Computed values

formula, space group, theory, formation energy [eV per atom], observed
GdCuHg30Se8S24, "Cm, #8", r2SCAN+rVV10, -0.3, -
Nb4AuC3, "P63/mmc, #194", r²SCAN, -0.6, -
Re8OsSiAs20, "C2/m, #12", r2SCAN+rVV10, -0.1, -
Tb5ZrN6, "C2/m, #12", r²SCAN, -2.0, -
LuNiGe, "Pnma, #62", r²SCAN, -0.8, -
Ta4C3N, Pm-3m, r²SCAN, -0.8, -
Sr2CoRuO6, "C2/m, #12", r²SCAN, -2.1, -
MgNb2O6, "P3, #143", r²SCAN, -2.9, "MgNb2O6 (Pbcn): formation enthalpy -2576 kJ/mol (powder, DSC heat of reaction of MgO with Nb2O5)"